Q: What does DFT-r2SCAN give for Pd16N [Im-3m, no. 229] (spin-paired calculation)?
A: The formation energy is 0.08 eV/atom.

Task: estimate the DFT-r2SCAN result for the (101) face of Ti6N5 [C2/m, no. 12].
Answer: electron work function 2.94 eV

Q: What does r²SCAN+rVV10 give for CsBiMgSe3 [P21/m, no. 11]?
A: The D_calc is 4.95 g/cm^3, the formation energy with respect to competing phases is 23 meV atom⁻¹ and the cohesive energy E_c is 3.29 eV/atom.

Q: What does the study of adsorption in HSE06+D4 (starting from r²SCAN's structures) give for the (010) surface of BaPtAs2 [Cmcm]?
A: The E_ads(S) from HSE06+D4 is -0.357 eV.

Task: estimate the RPBE result for the (103) face of ScZr2N3 [Immm, no. 71] (remark: on (103), next to N and Zr).
Answer: dissociative adsorption barrier of gas-phase H2 (RPBE) 0.767 eV, DFT-RPBE transition state energy for dissociative chemisorption of H2 0.77 eV and final-state energy E_FS for H2 dissociation (adjacent fragments, RPBE) 0.55 eV

Task: estimate the r²SCAN+rVV10 result for the neutral antimony vacancy in SbTe2 [P-3m1, no. 164] (in the antimony-rich limit).
Answer: defect formation enthalpy ΔH_f 1.02 eV

Task: estimate the DFT-r2SCAN result for the (01-12) face of Li5InSn [R3m, no. 160].
Answer: surface formation energy 0.69 J/m2

Task: estimate the BEEF-vdW, on RPBE's structures result for the (101) face of Cu2GeTe3 [Imm2, no. 44].
Answer: H adsorption energy (BEEF-vdW) 0.18 eV

Q: What does the study of doping limits (r²SCAN, against HSE06's band edges) give for ZnAlAsS [Pmn21, no. 31]?
A: The p-type pinning energy relative to the VBM is 0.32 eV, the n-type Fermi-level limit below E_C is 0.80 eV and the max(n-type doping limit below CBM, p-type doping limit above VBM) is 0.80 eV.

Task: estimate the an estimate of Ce³⁺'s light (r²SCAN+U ΔSCF and a learned potential's force constants, scaled to measurement) result for Gd2GeB2O8 [P21/c, no. 14].
Answer: predicted energy of the 5d–4f luminescence of Ce³⁺ 2.99 eV

Task: estimate the DFT-r2SCAN result for Ag4VO4 [I-4, no. 82].
Answer: atomic volume 14.8 A^3/atom

Task: estimate the DFT-PBEsol result for hydrogen in an interstitial position in ErCoGa [Pnma, no. 62] (remark: 4f moments left out).
Answer: H binding energy (one added atom) 0.47 eV, ΔV on adding one H atom 2.0 Å3 and change in total magnetization of the cell upon insertion of one H atom 0.00 Bohr magnetons

Task: estimate the r²SCAN+rVV10 result for BaBiAs2 [C2/m, no. 12].
Answer: D_calc 6.75 g/cm^3, formation energy with respect to competing phases 29 meV atom⁻¹, cohesive energy E_c 3.44 eV/atom and density of states at the Fermi level 0.11 per eV per atom

Q: What does RPA on RPBE's orbitals, for r²SCAN's lowest face give for gamma''-NbNi3 [I4/mmm]?
A: The γ_RPA is 2.60 J/m2.

Task: estimate the an optimally tuned hybrid with spin-orbit coupling result for Mg2ZnSeS2 [Cmc21, no. 36].
Answer: calculated E_gap 4.84 eV

Task: estimate the DFT-HSE06 result for kesterite Cu2ZnSiTe4.
Answer: calculated smallest valence-to-conduction band separation at the same k-point 1.48 eV and calculated band gap in the presence of spin-orbit coupling 1.04 eV
As measured, Cu2ZnSiTe4 (stannite, I-42m) has a band gap of 1.47 eV (300 K, direct). As measured, Cu2ZnSiTe4 (tetragonal, I-42m) has a band gap of 1.47 eV.

Task: estimate the RPBE result for the (111) face of Pd3S4 [Fd-3m, no. 227].
Answer: surface formation energy 0.43 J/m2

Task: estimate the DFT-HSE06 result for TiAs2O7 [C2/c, no. 15].
Answer: calculated smallest valence-to-conduction band separation at the same k-point 4.81 eV and calculated band gap in the presence of spin-orbit coupling 4.58 eV

Q: What does OFR2 give for Fe5Ir3 [Cmmm, no. 65]?
A: The D_calc is 14.05 g/cm^3 and the density of states at the Fermi level is 0.61 per eV per atom.

Q: What does DFT-r2SCAN give for the (321) face of Y5Ir3 [P4/ncc, no. 130]?
A: The electron work function is 3.18 eV.

Q: What does r²SCANh give for Ba8SrZn7As8F8 [I-4m2, no. 119]?
A: The calculated E_gap is 1.47 eV.

Q: What does DFT-r2SCAN give for La6Fe9Al5 [I4/mcm, no. 140]?
A: The D_calc is 5.90 g/cm^3, the formation energy with respect to competing phases is 35 meV atom⁻¹, the cohesive energy E_c is 4.38 eV/atom and the density of states at the Fermi level is 0.87 per eV per atom.

Q: What does DFT-r2SCAN give for Cu2InGaSeS3 [P1, no. 1]?
A: The D_calc is 4.90 g/cm^3, the formation energy with respect to competing phases is 14 meV atom⁻¹ and the cohesive energy E_c is 3.69 eV/atom.

Task: estimate the DFT-r2SCAN result for SrTiO3 [P63/mmc, no. 194].
Answer: atomic volume 12.3 A^3/atom
Measurements on SrTiO3 (Pm-3m) find a volume of 11.85 Å³/atom (diffraction).